Simulation summary

the wurtzite LiCl (101̄0) surface (10.2 Å film) was studied in DFT-r2SCAN, where its electron affinity equals 1.35 eV.
Within DFT-PBE, the (11-20) surface of CdHgTe2 (R3m) (9.4 Å film) is found to have an electron affinity of 4.20 eV.
Within r2SCAN+D3(BJ), the SrBiO₂Cl (100) surface (Cmcm) (5.7 Å film) is found to have an electron affinity of 3.51 eV.
Within DFT-PBE, the (010) surface of GaAl4As5 (Imm2) (10.1 Å film) is found to have an electron affinity of 4.43 eV.
An isolated sheet of WTeS (C2/m) (2 layers) was studied in HSE06@PBE, where its electron affinity equals 3.40 eV.
the ordered Sn₀.₅Ge₀.₅O₂ (001) surface (P2₁/c) (9.8 Å film) was studied in PBE+D3(BJ), where its electron affinity equals 6.62 eV.
An isolated sheet of Hf₃ZrSe₅S₃ was studied in DFT-PBE, where its electron affinity equals 5.16 eV.
Within revPBE+D3(BJ), the Ga₃PAs₂ (100) surface (Imm2) (3.9 Å film) is found to have an electron affinity of 3.52 eV.
Within DFT-PBE, the (11-20) surface of NbSiC2 (R3m) (6.4 Å film) is found to have an electron affinity of 4.04 eV.
the ordered Mg₀.₅Zn₀.₅F₂ (100) surface (Cmmm) (6.7 Å film) was studied in DFT-PBE, where its electron affinity equals 4.78 eV.
Experiment gives SnS2 (P-3m1) an electron affinity of 4.24 eV. Within HSE06+D3(BJ), an isolated sheet of 4H-SnS₂ (P6₃mc) (2 layers) is found to have an electron affinity of 5.04 eV.
Within r2SCAN+D3(BJ), the AlB₂P₂As (112̄0) surface (P3m1) (7.0 Å film) is found to have an electron affinity of 4.59 eV.
An isolated sheet of GeBiSbTe₄ (R3m) (1 layer) was studied in DFT (LDA) (remark: doubtful), where its electron affinity equals 4.35 eV.
In experiments on Al2O3 (phase not stated), the electron affinity is 1.92 eV. Within r2SCAN+D3(BJ)-ATM, the theta-Al₂O₃ (100) surface (C2/m) (17.4 Å film) is found to have an electron affinity of 1.86 eV.
the ordered InP₀.₅Sb₀.₅ (112̄0) surface (P3m1) (8.9 Å film) was studied in DFT (LDA), where its electron affinity equals 4.27 eV.
Within AM05, an isolated sheet of MoS₂ is found to have an electron affinity of 4.19 eV.
Measurements on InSe (layered, R3m) find an electron affinity of 4.45 eV (few layers). An isolated sheet of monoclinic InSe (2 layers) was studied in PBE0@PBE, where its electron affinity equals 3.34 eV.
Within RPBE, the matlockite-type BaFI (100) surface (P4/nmm) (13.8 Å film) is found to have an electron affinity of 1.45 eV.
the InBAlAs₃ (100) surface (Imm2) (3.8 Å film) was studied in revPBE+D3(BJ), where its electron affinity equals 3.83 eV.
The (11-20) surface of HgZnSeTe (R3m) (8.6 Å film) was studied in DFT-r2SCAN, where its electron affinity equals 4.31 eV.
An isolated sheet of Sb₂Te₃ (R3̄m) (3 layers) was studied in DFT (LDA), where its electron affinity equals 4.62 eV.
Measurements on SrO (Fm-3m) find an electron affinity of 1 eV. the rock-salt SrO (001) surface (Fm3̄m) (13.0 Å film) was studied in DFT-PBE, where its electron affinity equals 1.16 eV.
An isolated sheet of ordered WS₁.₅Se₀.₅ (P2₁/m) (2 layers) was studied in HSEsol, where its electron affinity equals 4.01 eV.
the cubic Ag₂O (111) surface (5.6 Å film) was studied in DFT (LDA), where its electron affinity equals 5.24 eV.